Simulation summary

CsPrMgS3 in Cmcm was studied in r²SCAN+rVV10, where its volume per atom equals 30 Å^3/atom.

Within r2SCAN, Y3Ni2B6 in Immm is found to have a volume per atom of 12 Å^3/atom.

Within r²SCANh, Cs4TlZr7Ti4Nb7O42 in P1 is found to have a volume per atom of 17 Å^3/atom.

Ca2B5C7 in Pmm2, no. 25 was studied in r2SCAN, where its volume per atom equals 12 Å^3/atom.

Within r²SCAN+rVV10, Mg3SiB2O12C2 in R-3, no. 148 is found to have a volume per atom of 9 Å^3/atom.

Within r²SCAN+rVV10, Be2SiC2 in P-4m2 is found to have a volume per atom of 8 Å^3/atom.

CsRu2P2 in I4/mmm was studied in r2SCAN, where its volume per atom equals 23 Å^3/atom.

Within r²SCAN+rVV10, Sr4Sb2Se in Pbam, no. 55 is found to have a volume per atom of 37 Å^3/atom.

Within r2SCAN, double perovskite YBa2SbO6 is found to have a volume per atom of 15 Å^3/atom.

TaNb8O in Fmmm was studied in r2SCAN, where its volume per atom equals 17 Å^3/atom.

wurtzite GaAs was studied in r2SCAN, where its volume per atom equals 23 Å^3/atom. Measurements on GaAs (F-43m) find a volume of 22.59 Å³/atom (diffraction).

Pt5BaSi in P4/mmm, no. 123 was studied in PBEsol, where its volume per atom equals 17 Å^3/atom.

β-As2Te3 in R-3m was studied in r²SCAN+rVV10, where its volume per atom equals 28 Å^3/atom. As measured, As2Te3 (C2/m) has a volume of 28.45 Å³/atom (diffraction).

LuSe2 in P21/c, no. 14 was studied in vdW-DF-cx, where its volume per atom equals 22 Å^3/atom.

Within r2SCAN, Ga2SrO4 in P21, no. 4 is found to have a volume per atom of 14 Å^3/atom. Experimentally, Ga2SrO4 (P21/c) has a volume of 14.42 Å³/atom (diffraction).

ReMo5TbSe2S6 in P1, no. 1 was studied in r2SCAN, where its volume per atom equals 19 Å^3/atom.

Within r2SCAN, full-Heusler SnPd2Sc is found to have a volume per atom of 18 Å^3/atom. When SnPd2Sc (Fm-3m) is measured, the volume is 17.19 Å³/atom (diffraction).

Al2BeSiO6 in P21/c, no. 14 was studied in r2SCAN, where its volume per atom equals 9 Å^3/atom.

Within r2SCAN, RbNaAl2C4N8 in P21212, no. 18 is found to have a volume per atom of 12 Å^3/atom.

TlPb2 in P-3m1 was studied in PBEsol, where its volume per atom equals 30 Å^3/atom.

Within r²SCAN+rVV10, MgInSbTe in R3m is found to have a volume per atom of 34 Å^3/atom.

Within r²SCAN+rVV10, CH2BN in Pmm2, no. 25 is found to have a volume per atom of 8 Å^3/atom.

Within r2SCAN, tetragonal CaCl2 is found to have a volume per atom of 28 Å^3/atom. In experiments on CaCl2 (Pnnm), the volume is 28.09 Å³/atom (diffraction).

Within r²SCAN+rVV10, In2ZnS4 in R3m, no. 160 is found to have a volume per atom of 23 Å^3/atom. As measured, it has a volume of 22.90 Å³/atom (diffraction).